First-principles data

Crystal; Space group; System; Method; Remark; Result; experimental value
Zr4CN3; Amm2; -; r2SCAN+SOC; -; DOS within ~0.2 eV of EF 0.600 states/eV per atom; -
WIn2SbO8; No. 65; -; DFT-PBEsol; -; "DOS within ~0.4 eV of EF 0.104 states/eV per atom; G_VRH 75.97 GPa; isotropic Young's modulus in the Voigt–Reuss–Hill (VRH) scheme 197.3 GPa; Poisson's ratio (Hill) 0.298; aggregate compressional wave velocity VP 5.984 km s⁻¹; aggregate shear-wave velocity VS 3.208 km s⁻¹"; -
Mg5ZnO6; No. 187; -; WC; -; calculated bandgap 2.7 eV; -
In3BN4; No. 215; -; DFT-PBEsol; -; "DOS within ~0.4 eV of EF 0.091 states/eV per atom; G_VRH 79.80 GPa; isotropic Young's modulus in the Voigt–Reuss–Hill (VRH) scheme 207.4 GPa; maximum phonon frequency at Γ (simulation cell) 684.7 cm⁻¹; E_mix (ref. BN and InN, both F-43m) 298.7 meV per atom; Poisson's ratio (Hill) 0.300"; -
La2Cu2Sn; Immm; -; DFT-PBEsol; without LO-TO splitting; ω_max(Γ) 169 cm⁻¹; -
VMoF6; R-3; +2.25% uniaxial strain along [11-20]; HISS; -; lowest optical-branch frequency at the BZ center (negative for an imaginary mode) 84.35 cm⁻¹; -
Cu2CdGeSeTe3; No. 8; (001) in-plane biaxial strain of +1.5%, no out-of-plane cell relaxation; HSE03+SOC; -; calculated bandgap 0.3 eV; -
ZrOsIrAl; No. 216; -; DFT (r2SCAN); -; reciprocal of the direction-averaged inverse hole effective mass 0.155 mₑ; -
CsZnTlCl4; No. 107; -; PET-MAD-S 1.6 (machine-learned potential); -; "G_VRH 6.44 GPa; isotropic Young's modulus in the Voigt–Reuss–Hill (VRH) scheme 17.06 GPa; c11 33.45 GPa; c12 7.58 GPa; c13 8.89 GPa; c33 28.62 GPa"; -
MgHfNi2; No. 225; -; DFT (r2SCAN); -; average volume per atom 15 Å³/atom; -
B4PAsSb2; Amm2; +0.75% biaxial strain in the (010) plane; DFT (r2SCAN); -; "lattice constant a 3.525 Å; cell parameter along the b axis 6.982 Å; c-axis lattice parameter 10.05 Å; density 5.270 g/cm³; mean nearest-neighbor separation 2.096 Å; minimum first-shell distance around Sb 2.213 Å"; -
In3Al4P4Bi3; R3m; -; rMS-RPBEl; doubtful: it includes the strain energy of another functional's geometry; formation enthalpy -0.2 eV per atom; -
tetragonal BaZn2As2; -; -; DFT-PBEsol; -; average volume per atom 22 Å³/atom; BaZn2As2 (Pnma): volume = 23.19 Å³/atom (diffraction)
Zn2AsN3; No. 36; -; M08-HX; -; calculated lowest direct bandgap 6.332 eV; -
Ba2Sr3Pd; No. 71; -; MS0; -; calculated bandgap 0.0 eV; -
HfIn5Pt4; No. 12; -; MACE-MPA-0 (machine-learned potential); -; formation enthalpy -0.6 eV per atom; -
MnZn2CoSe4; No. 111; uniaxial strain ∥ [001]: -0.75%; DFT (r2SCAN); -; average volume per atom 23 Å³/atom; -
bismuth dioxide (BiO2); No. 15; -; DFT (r2SCAN); -; average volume per atom 14 Å³/atom; volume = 13.98 Å³/atom (diffraction)
Al2SeS; P2/m; -; B3PW91; -; calculated bandgap 2.7 eV; -
YLaCu; No. 63; -; DFT-PBEsol; -; "DOS within ~0.2 eV of EF 1.284 states/eV per atom; G_VRH 17.22 GPa; isotropic Young's modulus in the Voigt–Reuss–Hill (VRH) scheme 46.00 GPa; Poisson's ratio (Hill) 0.335; aggregate compressional wave velocity VP 3.352 km s⁻¹; aggregate shear-wave velocity VS 1.668 km s⁻¹"; -
Ba2SrCa; F-43m; -; DFT-PBEsol; -; average volume per atom 51 Å³/atom; -
LiScAlBiO6; No. 146; uniaxial strain ∥ [1-100]: -1.5%; PET-OMat-S (machine-learned potential); -; "strain energy per atom 1.381 meV per atom; uniaxial stress (+ tensile, − compressive) -2.634 GPa"; -
Pb4HgSe3Te2; No. 160; -; PET-OMat-S (machine-learned potential); without LO-TO splitting; ω_max(Γ) 139 cm⁻¹; -
Cs2InBiI6; No. 148; -; PET-MAD-S 1.6+D3(BJ) (machine-learned potential); -; formation enthalpy -1.3 eV per atom; -
NaCO3; R-3c; -; DFT (r2SCAN); -; "density 2.228 g/cm³; mean nearest-neighbor separation 1.493 Å; lattice constant a 4.986 Å; mean bond length between the Na site and its 6 nearest neighbours 2.372 Å"; -
CdMg4O5; I-4m2; -; DFT (LDA); -; "mean high-frequency relative permittivity 3.528; isotropically averaged refractive index n(λ → ∞) 1.878; linear birefringence (e-ray index minus o-ray index) -0.022"; -
Mg2Hg2ZnS5; No. 160; -1.5% equibiaxial strain in (11-20); hybrid DFT (HSE06); without LO-TO splitting; ω_max(Γ) 401 cm⁻¹; -
LuIr; P63/mmc; -; optB88-vdW; -; "c13 116.8 GPa; c33 211.2 GPa; c44 53.68 GPa; Poisson's ratio (Hill) 0.347; aggregate compressional wave velocity VP 3.585 km s⁻¹; aggregate shear-wave velocity VS 1.736 km s⁻¹"; -
iron distannide (FeSn2); No. 69; -; DFT (r2SCAN); -; average volume per atom 19 Å³/atom; FeSn2 (I4/mcm): volume = 18.97 Å³/atom (diffraction)
ordered PbSe0.5Te0.5; No. 156; at 0.5 gigapascals; DFT-PBEsol; -; average volume per atom 38 Å³/atom; -
Rb2SnTeO6; No. 146; -; DFT-PBEsol; -; "c33 71.04 GPa; c44 24.01 GPa; Poisson's ratio (Hill) 0.288; aggregate compressional wave velocity VP 4.479 km s⁻¹; aggregate shear-wave velocity VS 2.446 km s⁻¹; Debye temperature derived from elastic moduli 317.9 K"; -
LiSr2AuO4; No. 123; -; r2SCAN+D4; -; average volume per atom 14 Å³/atom; -